Simulation summary

According to r2SCAN, Ba3Ca2Si2N6 (C2/c) has a V/N of 17.2 Å^3/atom.
According to r2SCAN+rVV10, monoclinic Sc4N (C2/c, monoclinic) has a V/N of 19.7 Å^3/atom.
According to r2SCAN, In5As3S3 (Cm) has a V/N of 28.1 Å^3/atom.
At the HSE06+D3 level, rhombohedral sodium indate (NaInO2) (R-3m, rhombohedral) shows a V/N of 11.9 Å^3/atom.
At the r2SCAN level, trigonal Co6H (P-31m, trigonal) shows a V/N of 9.4 Å^3/atom.
At the r2SCAN+rVV10 level, hexagonal NaCuTe (P63/mmc, hexagonal) shows a V/N of 23.2 Å^3/atom. Experiment gives NaCuTe (P4/nmm) a volume of 22.73 Å³/atom (diffraction).
At the r2SCAN level, monoclinic Mn2Sn (C2/m, monoclinic) shows a V/N of 17.6 Å^3/atom. When Mn2Sn (P63/mmc) is measured, the volume is 15.23 Å³/atom (diffraction).
At the r2SCAN level, tetragonal HfZr4TiSi4 (P4/m, tetragonal) shows a V/N of 18.1 Å^3/atom.